DFT results

Within TPSS, D022 tantalum trialuminide (remark: doubtful: it includes the strain energy of another functional's geometry) is found to have an energy of formation of -0.32 eV/atom. As measured, TaAl3 (I4/mmm) has a formation enthalpy of -26.1 kcal/mol (298 K).
ScMgGe [P6₃/mmc] was studied in PBEsol, where its bulk modulus equals 75 GPa.
Within LDA, NaInS₂ [R3̄m] is found to have a volume of 20.2 Å³/atom. Experiment gives it a volume of 20.76 Å³/atom (diffraction).
Within PBEsol, chalcopyrite silver indium telluride is found to have a shear modulus (Hill average) of 14.45 GPa, a Young's modulus (Hill average) of 39.12 GPa, an elastic constant C11 of 56.26 GPa, an elastic constant C12 of 38.70 GPa, an elastic constant C13 of 38.81 GPa and an elastic constant C33 of 56.05 GPa.
ordered Mg₂Sn₀.₂₅Ge₀.₇₅ [Pm3̄m] was studied in PET-OMAD-S (machine-learned potential), where its energy of formation equals -0.26 eV/atom.
fluorite-type LaH2 [Fm-3m] (+1% biaxial strain in the (001) plane) was studied in PBEsol, where its density of states within about 0.2 eV of the Fermi level equals 0.321 states/eV per atom, its mean Fermi velocity equals 5.038 10⁵ m/s, its Drude plasma energy (mean over directions) equals 3.917 eV, its Drude plasma energy (in the basal plane) equals 3.875 eV, its Drude plasma energy (along c) equals 4.000 eV and its resistivity times mean free path, ρλ (mean over directions) equals 16.84 10⁻¹⁶ Ω m². In experiments on LaH2 (Fm-3m), the plasma energy is 3.88 eV (film, ellipsometry).
Be₅Pt [F4̄3m] was studied in LDA, where its bulk modulus equals 184 GPa.
zinc-blende beryllium sulfide [F4̄3m] was studied in PBE, where its volume equals 14.6 Å³/atom.
HfIr3 [Pm-3m] was studied in LDA (remark: without LO-TO splitting), where its top optical phonon equals 182 cm-1.
Within PBEsol, BaHgO2 [R-3m] (-1% biaxial strain in the (0001) plane) is found to have a volume of 23.1 Å³/atom. As measured, unstrained BaHgO2 (P6322) has a volume of 20.59 Å³/atom (diffraction).
Within PBEsol, Sc3AlN4 [Pm-3m] is found to have a computed band gap of 0.29 eV.
cubic perovskite barium stannate (external pressure of 5 GPa) was studied in GW (G₀W₀@PBE), where its computed band gap equals 2.69 eV. Experiment gives BaSnO3 (perovskite, Pm-3m) at ambient pressure a band gap of 3.1 eV.